Simulation summary

DFT-PBEsol gives CaAg5P (space group P4/nmm) a room-temperature resistivity of 7.6 uOhm cm. DFT-r2SCAN gives Y2PSe (space group R-3m, rhombohedral) a room-temperature resistivity of 18.3 uOhm cm. DFT-PBEsol gives PtCuInSn (space group P3m1) a room-temperature resistivity of 9.7 uOhm cm. DFT-r2SCAN gives Ni3Zn5 (space group P4/mmm) a room-temperature resistivity of 7.0 uOhm cm. DFT-r2SCAN gives ordered LiMg0.5Zn0.5 (space group F-43m, cubic) a room-temperature resistivity of 8.8 uOhm cm. DFT-PBEsol predicts that Na3Tl (space group I4/mmm) has a room-temperature resistivity of 28.7 uOhm cm. DFT-PBEsol gives Ir4RbSi3 (space group P4/mmm, tetragonal) a room-temperature resistivity of 12.8 uOhm cm. DFT-r2SCAN predicts that A15 Nb3Te has a room-temperature resistivity of 34.0 uOhm cm. DFT-PBEsol gives Ga2IrLi (space group Fm-3m, cubic) a room-temperature resistivity of 16.9 uOhm cm. Experiment gives PdRhO2 (R-3m) a resistivity of 10 μΩ cm (in the basal plane, 300 K, ion-beam-patterned bar). DFT-r2SCAN predicts that PdRhO2 (space group R-3m) has a room-temperature resistivity of 13.5 uOhm cm. DFT-r2SCAN gives Sn2CuLi2 (space group I41/amd, tetragonal) a room-temperature resistivity of 12.3 uOhm cm. DFT-PBEsol predicts that B19 Mg0.5Cd0.5 has a room-temperature resistivity of 6.4 uOhm cm. DFT-PBEsol gives SnInSr (space group P63mc, hexagonal) a room-temperature resistivity of 89.3 uOhm cm. DFT-PBEsol predicts that Pd2Sr2Li (space group Immm, orthorhombic) has a room-temperature resistivity of 11.0 uOhm cm. DFT-PBEsol gives Os2BaAs2 (space group I4/mmm, tetragonal) a room-temperature resistivity of 55.2 uOhm cm. DFT-r2SCAN predicts that Ta2La3N6 (space group I4/mmm, tetragonal) has a room-temperature resistivity of 51.2 uOhm cm.